Simulation summary

HfSiO4 (I41/amd), -1% biaxial strain in the (110) plane; HSE06+BSE; binding energy of the lowest direct exciton: 1.051 eV; energy of the lowest bright exciton: 6.596 eV; refractive index at 589 nm with excitons: 2.008
silica (SiO2) (P6322, #182), +1.12% shear, axes [11-20] and [1-100]; G0W0+BSE; binding energy of the lowest direct exciton: 1.472 eV; refractive index at 589 nm with excitons: 1.488 [measured: unstrained SiO2 (quartz, P3121): refractive index = 1.552 (single crystal, at 515 nm); unstrained SiO2 (α-quartz, P3121): exciton binding energy = 0.6 eV (single crystal, approximate, absorption edge minus first exciton peak)]
calcium pyrovanadate (Ca2V2O7) (C2/m, #12); G0W0+BSE; binding energy of the lowest direct exciton: 2.259 eV; energy of the lowest bright exciton: 3.939 eV; refractive index at 589 nm with excitons: 1.882
BaHfV2O8 (P-3m1, #164), +1% isotropic strain within the (10-10) plane; HSE06+BSE; binding energy of the lowest direct exciton: 1.330 eV; energy of the lowest bright exciton: 3.338 eV; refractive index at 589 nm with excitons: 2.042
MgHfO3 (R3c); G0W0+BSE; binding energy of the lowest direct exciton: 0.807 eV; energy of the lowest bright exciton: 6.620 eV; refractive index at 589 nm with excitons: 2.012
tin(IV) fluoride (SnF4) (I41md, #109); HSE06+BSE; binding energy of the lowest direct exciton: 1.884 eV; energy of the lowest bright exciton: 3.548 eV; refractive index at 589 nm with excitons: 1.580
lithium oxide (Li2O) (Fm-3m, #225); HSE06+BSE; binding energy of the lowest direct exciton: 0.960 eV; energy of the lowest bright exciton: 6.109 eV; refractive index at 589 nm with excitons: 1.817 [measured: refractive index = 1.644 (at 589 nm, handbook value)]
SiH3Br (Cmc21), at 1 GPa; evGW+BSE; binding energy of the lowest direct exciton: 1.296 eV; energy of the lowest bright exciton: 7.183 eV; refractive index at 589 nm with excitons: 1.719